Calculated properties

## Sc4Al2N (space group I4/mmm)
r2SCAN+rVV10 results
volume per atom: 19.5 A^3/atom

## In3PTe3 (space group Pmn21)
r²SCAN results
volume per atom: 33.5 A^3/atom

## scandium aluminate (space group Pm-3m)
r²SCAN results
volume per atom: 9.4 A^3/atom
measured: ScAlO3 (Pnma): volume 9.30 Å³/atom (293 K, diffraction)

## Ca4AuZr3V8O32 (space group Cm)
r²SCAN results
volume per atom: 12.8 A^3/atom

## Ba2CdO3 (space group Immm)
r²SCAN results
volume per atom: 18.8 A^3/atom

## NiTi4V7O28 (space group R3)
r²SCAN results
volume per atom: 15.8 A^3/atom

## Ba2Cu2HfSe5 (space group C2/m)
r²SCAN results
volume per atom: 25.1 A^3/atom

## MoFe14Co (space group Cmmm)
r²SCAN results
volume per atom: 11.8 A^3/atom

## SrMg7Cd8Te8Se8 (space group P1)
HSEsol results
volume per atom: 30.7 A^3/atom

## NaCl-type holmium monotelluride, no spin
r2SCAN+rVV10 results
volume per atom: 28.1 A^3/atom
measured: HoTe (Fm-3m): volume 28.23 Å³/atom (diffraction)

## Ca3CTe (space group Pm-3m)
r²SCAN results
volume per atom: 25.2 A^3/atom

## pyroxmangite (manganese metasilicate)
r2SCAN+U results
volume per atom: 11.6 A^3/atom
measured: volume 11.60 Å³/atom (diffraction)